Simulation summary

## Ce-substituted Pca2₁ ZrO₂, 12.5% of cation sites, (001) film at +2% biaxial strain, one quasi-random Zr28Ce4O64 cell
r2SCAN+rVV10 results
remark: not checked against measurements
lattice parameter a: 5.413 angstrom
unit-cell parameter b: 5.215 angstrom
c-axis lattice constant: 5.078 angstrom

## magnesium and hafnium co-doped GaN, hexagonal BN-like polymorph with planarity enforced, 4.17% and 4.17% of cation sites respectively, stress-free, one quasi-random Ga44Mg2Hf2N48 cell
r2SCAN+rVV10 results
remark: not checked against measurements
lattice parameter a: 3.330 angstrom
c-axis lattice constant: 4.678 angstrom

## Ruddlesden-Popper-type Ca₃Sn₂O₇, stress-free, space group Cmc21, the ideal Ruddlesden-Popper cell's axes a ≤ b
LDA results
remark: this method missed its lab check
lattice parameter a: 3.947 angstrom
b lattice parameter: 3.947 angstrom
c lattice parameter: 19.367 angstrom
unit-cell volume per formula unit (V/Z): 150.78 Å3

## Al₀.₇₅Sc₀.₂₅N in the zinc blende structure with magnesium occupying 12.5% of the cation sites and compensating vacancies at 4.17% of the nitrogen sites, stress-free, one quasi-random Al30Sc12Mg6N46 cell
GGA-PBEsol results
remark: not checked against measurements
lattice parameter a: 4.549 angstrom

## cubic zinc-blende AlN with 33.3% of the cations substituted by Sc, stress-free, one quasi-random Al32Sc16N48 cell
LDA results
lattice parameter a: 4.495 angstrom

## NaCl-type MgO, (001) film clamped to the lattice of TiN, space group Fm-3m, pseudocubic axes a ≤ b
GGA-PBEsol results
remark: not checked against measurements; functionals give different space groups
lattice parameter a: 4.204 angstrom
b lattice parameter: 4.204 angstrom
c lattice parameter: 4.215 angstrom
unit-cell volume per formula unit (V/Z): 18.62 Å3

## polar orthorhombic (Pca21) Hf0.5Zr0.5O2 with La on 6.25% of the cation sites and compensating vacancies on 1.56% of the O sites, stress-free, one quasi-random Hf15Zr15La2O63 cell
r2SCAN+rVV10 results
remark: not checked against measurements
lattice parameter a: 5.281 angstrom
unit-cell parameter b: 5.066 angstrom
c-axis lattice constant: 5.108 angstrom

## AlN in the flat-layer P6_3/mmc-type hexagonal structure (planarity imposed), 33.3% of cation sites occupied by Dy, stress-free, one quasi-random Al32Dy16N48 cell
r²SCAN results
remark: not checked against measurements
lattice parameter a: 3.523 angstrom
c-axis lattice constant: 4.603 angstrom

## halite-type ZnO with cadmium replacing 16.7% of the host cations, stress-free, one quasi-random Zn40Cd8O48 cell
r²SCAN results
remark: not checked against measurements
lattice parameter a: 4.350 angstrom

## Sn-substituted Pca2₁ Hf₀.₅Zr₀.₅O₂, 6.25% of cation sites, stress-free, one quasi-random Hf15Zr15Sn2O64 cell
r2SCAN+rVV10 results
remark: not checked against measurements
lattice parameter a: 5.255 angstrom
unit-cell parameter b: 5.036 angstrom
c-axis lattice constant: 5.064 angstrom

## Al₀.₆₇Sc₀.₃₃N in the NaCl (B1) structure with 6.25% germanium on the metal sites and compensating metal vacancies on 2.08% of them, stress-free, one quasi-random Al28Sc16Ge3N48 cell
r2SCAN+rVV10 results
remark: not checked against measurements
lattice parameter a: 4.221 angstrom

## rutile cell of 8 TiO₂ formula units in which hafnium replaces 1 of the titanium atoms, (110) film at -2% biaxial strain, space group C2/m, the ideal rutile cell's axes a ≤ b
LDA results
remark: not checked against measurements; for one orientation of the dopants
lattice parameter a: 4.564 angstrom
b lattice parameter: 4.564 angstrom
c lattice parameter: 2.896 angstrom
unit-cell volume per formula unit (V/Z): 30.15 Å3
maximum deviation of the cell angles from 90°: 1.3 deg

## zinc- and niobium-codoped wurtzite GaN, with 16.7% and 8.33% of cation sites occupied, respectively, stress-free, one quasi-random Ga36Zn8Nb4N48 cell
r2SCAN+rVV10 results
remark: not checked against measurements
lattice parameter a: 3.214 angstrom
c-axis lattice constant: 5.202 angstrom

## cubic zinc-blende AlN with 33.3% of the cations substituted by Er, stress-free, one quasi-random Al32Er16N48 cell
GGA-PBEsol results
remark: not checked against measurements
lattice parameter a: 4.637 angstrom

## polar orthorhombic (Pca21) HfO₂ with Ba on 6.25% of the cation sites and Mo on 6.25% of the cation sites, stress-free, one quasi-random Hf28Ba2Mo2O64 cell
LDA results
remark: not checked against measurements
lattice parameter a: 5.210 angstrom
unit-cell parameter b: 5.035 angstrom
c-axis lattice constant: 5.055 angstrom

## polar orthorhombic (Pca21) Hf₀.₅Zr₀.₅O₂ with Y on 12.5% of the cation sites and Nb on 12.5% of the cation sites, stress-free, one quasi-random Hf12Zr12Y4Nb4O64 cell
r²SCAN results
remark: not checked against measurements
lattice parameter a: 5.286 angstrom
unit-cell parameter b: 5.071 angstrom
c-axis lattice constant: 5.102 angstrom

## vacancy-compensated Ga-doped Pca2₁ ZrO₂, Ga on 6.25% of cation sites and vacancies on 1.56% of O sites, (001) film at 0% biaxial strain, one quasi-random Zr30Ga2O63 cell
r²SCAN results
remark: not checked against measurements
lattice parameter a: 5.281 angstrom
unit-cell parameter b: 5.062 angstrom
c-axis lattice constant: 5.091 angstrom

## CrB-type strontium monogermanide (space group Cmcm), axes c < a < b
r²SCAN results
lattice parameter a: 4.829 angstrom
b-axis lattice constant: 11.389 angstrom
c lattice constant: 4.189 angstrom
lab value: a = 4.808, b = 11.36, c = 4.169 Å (diffraction, on the paper's own axes)

## layered hexagonal (held flat) Al0.67Sc0.33N with Lu on 2.08% of the cation sites, stress-free, one quasi-random Al31Sc16LuN48 cell
GGA-PBEsol results
remark: not checked against measurements
lattice parameter a: 3.448 angstrom
c-axis lattice constant: 4.279 angstrom

## ZnO (wurtzite), Be content 8.33% of cation sites, (0001) film at -2% biaxial strain, one quasi-random Zn44Be4O48 cell
GGA-PBEsol results
remark: not checked against measurements
lattice parameter a: 3.118 angstrom
c-axis lattice constant: 5.237 angstrom

## anatase-phase TiO₂ with 1 Sr substituted for Ti and 1 O atom removed in a cell of 8 formula units, lowest arrangement found, stress-free, space group P1, the ideal anatase cell's axes a ≤ b
GGA-PBEsol results
remark: not checked against measurements; the anatase cell is probably only metastable; the anatase cell is partly reconstructed
lattice parameter a: 3.610 angstrom
b lattice parameter: 3.819 angstrom
c lattice parameter: 10.462 angstrom
unit-cell volume per formula unit (V/Z): 35.73 Å3
maximum deviation of the cell angles from 90°: 5.9 deg

## ScCu₄Sn (space group F4̄3m)
r²SCAN results
remark: the lattice has imaginary phonons at 295 K in one or more functionals
lattice parameter a: 7.041 angstrom

## N/F-substituted SrTiO₃ in the perovskite structure (1 O-site N and 1 O-site F per 8 f.u.), lowest arrangement found, stress-free, space group P1, pseudocubic axes a ≤ b ≤ c
r2SCAN+rVV10 results
remark: not checked against measurements; its symmetry isn't settled
lattice parameter a: 3.885 angstrom
b lattice parameter: 3.887 angstrom
c lattice parameter: 3.949 angstrom
unit-cell volume per formula unit (V/Z): 59.63 Å3
mean interoctahedral B–X–B bond angle: 171.8 deg
maximum deviation of the cell angles from 90°: 0.1 deg

## Cu₂Al₃ (space group P3̄m1)
GGA-PBEsol results
lattice parameter a: 4.0974 angstrom
c lattice constant: 4.9839 angstrom
lab value: a = 4.106, c = 5.094 Å (powder)

## NaSnS2 (space group R-3m)
r²SCAN results
remark: the lattice has imaginary phonons at 295 K in one or more functionals
a (hexagonal axes): 3.874 angstrom
lattice parameter c (hexagonal setting): 20.307 angstrom

## rock-salt scandium arsenide (space group Fm3̄m)
r²SCAN results
lattice parameter a: 5.474 angstrom
lab value: a = 5.487 Å (NaCl type)

## YNi₄Si (space group Cmmm), with the a axis shorter than b
r²SCAN results
lattice parameter a: 5.0273 angstrom
b-axis lattice constant: 8.1213 angstrom
c lattice constant: 3.9089 angstrom

## GaN (wurtzite), Sc content 33.3% of cation sites, (0001) film at -3% biaxial strain, one quasi-random Ga32Sc16N48 cell
r²SCAN results
remark: not checked against measurements
lattice parameter a: 3.205 angstrom
c-axis lattice constant: 5.357 angstrom

## calcium- and germanium-codoped wurtzite AlN, with 25% and 25% of cation sites occupied, respectively, stress-free, one quasi-random Al24Ca12Ge12N48 cell
LDA results
remark: not checked against measurements
lattice parameter a: 3.257 angstrom
c-axis lattice constant: 5.140 angstrom

## perovskite GdScO3, (001) film at +2% biaxial strain, space group P21/m, pseudocubic axes a ≤ b
r2SCAN+rVV10 results
remark: not checked against measurements
lattice parameter a: 4.028 angstrom
b lattice parameter: 4.028 angstrom
c lattice parameter: 3.892 angstrom
unit-cell volume per formula unit (V/Z): 63.06 Å3
mean interoctahedral B–X–B bond angle: 141.0 deg
maximum deviation of the cell angles from 90°: 3.0 deg

## polar orthorhombic (Pca21) ZrO₂ with In on 12.5% of the cation sites and Nb on 12.5% of the cation sites, stress-free, one quasi-random Zr24In4Nb4O64 cell
r2SCAN+rVV10 results
remark: not checked against measurements
lattice parameter a: 5.272 angstrom
unit-cell parameter b: 5.041 angstrom
c-axis lattice constant: 5.079 angstrom

## O-substituted wurtzite GaN (anion-site fraction 12.5%) with compensating cation vacancies (cation-site fraction 4.17%), stress-free, Ga46N42O6 cell
r²SCAN results
remark: not checked against measurements
lattice parameter a: 3.183 angstrom
c-axis lattice constant: 5.177 angstrom